First-principles data

## CdAl2GeO6 [R3, #146]
SevenNet-l3i5 (machine-learned potential) results
volume: 10.0 Å³/atom

## ZnFeNiO4 [Imma, #74], -1% biaxial strain parallel to (100)
CHGNet 0.3.0 (machine-learned potential) results
volume: 10.6 Å³/atom

## Al2GaAs3 [Imm2]
DFT (PBE) results
volume: 23.7 Å³/atom

## NbAs [I41md]
optB86b-vdW results
volume: 17.7 Å³/atom
lab value: volume = 17.39 Å³/atom (diffraction)

## SnSi3 [R3m], +3% biaxial strain in the (0001) plane
DFT (PBEsol) results
volume: 24.4 Å³/atom

## CsCu3S2 [P-3m1, #164]
MS2 results
volume: 27.2 Å³/atom

## monoclinic InSe [C2/m, #12]
optB88-vdW results
volume: 27.5 Å³/atom

## Sr2CrReO6 [Fm-3m], -1.5% biaxial strain in the (111) plane
CHGNet 0.3.0 (machine-learned potential) results
volume: 12.2 Å³/atom

## BaSrHf2O6 [Amm2, #38]
DFT (PBEsol) results
volume: 14.1 Å³/atom

## Fe2GaO4 [Imma, #74], -2.4% biaxial strain parallel to (001)
DFT (PBE) results
volume: 10.5 Å³/atom

## AuCuV2Te4 [P-6m2, #187]
DFT (PBE) results
volume: 28.0 Å³/atom

## TiHf2NbO8 [Pmmm], -2.4% biaxial strain in the (100) plane
SevenNet-0 (machine-learned potential) results
volume: 11.8 Å³/atom

## TlCl [Cmcm, #63]
SCAN results
volume: 30.3 Å³/atom
lab value: TlCl (Pm-3m): volume = 29.68 Å³/atom (diffraction)

## BiGaS2Te [Imm2, #44]
DFT (PBEsol) results
volume: 30.7 Å³/atom

## Sn2C3Si3 [P3m1, #156]
DFT (PBE) results
volume: 16.1 Å³/atom

## ZnS [P3m1, #156]
r2SCAN meta-GGA results
volume: 19.6 Å³/atom
lab value: ZnS (16-layer polytype, P63mc): volume = 19.78 Å³/atom (diffraction)

## NbMoRuCo [Pmmm], +1.2% biaxial strain in the (001) plane
DFT (PBE) results
volume: 14.5 Å³/atom

## 4H-SiC, +0.8% biaxial strain parallel to (0001)
DFT (PBE) results
volume: 10.6 Å³/atom
lab value: unstrained SiC (R3m): volume = 10.35 Å³/atom (diffraction)

## LaScHf2O7 [C2, #5], ε_[010] = +1.6%, uniaxial
DFT (PBEsol) results
volume: 15.6 Å³/atom

## Ge5Si [P3m1, #156], +2.25% biaxial strain parallel to (11-20)
DFT (PBE) results
volume: 24.2 Å³/atom

## cubic perovskite BaGeO3, under 8 GPa pressure
DFT (PBEsol) results
volume: 11.4 Å³/atom

## ordered W0.5Mo0.5O3 [Imma, #74], ε_[010] = +1.5%, uniaxial
MACE-MPA-0 (machine-learned potential) results
volume: 14.7 Å³/atom

## RbCdScN2 [P-4m2, #115]
DFT-LDA results
volume: 19.9 Å³/atom

## ZrSSe [P3m1, #156]
DFT-LDA results
volume: 22.8 Å³/atom

## Cd2Hg6S7Se [Cm, #8]
PBEsol+D3(BJ) results
volume: 25.2 Å³/atom

## Al2O3 [R3m, #160], ε_[11-20] = +0.75%, uniaxial
rigid-ion Morse (force field) results
volume: 8.8 Å³/atom
lab value: unstrained Al2O3 (R-3c): volume = 8.47 Å³/atom (diffraction)

## TiSi2O6 [C222], -1.2% biaxial strain in the (100) plane
DFT-LDA results
volume: 15.3 Å³/atom

## CuAlO2 [R3m], at 1.5 GPa
PBE+D3 results
volume: 11.1 Å³/atom
lab value: CuAlO2 (R-3m) at ambient pressure: volume = 10.04 Å³/atom (diffraction)

## Ru2PtNiAl4 [Pm]
DFT (PBE) results
volume: 14.5 Å³/atom

## PbTiO2S [P4/mmm]
DFT (PBE) results
volume: 15.7 Å³/atom

## ordered Hf0.2Ti0.8N [Immm, #71], under 8 GPa pressure
MACE-MPA-0 (machine-learned potential) results
volume: 9.8 Å³/atom

## GaGe [F-43m, #216]
DFT-LDA results
volume: 22.7 Å³/atom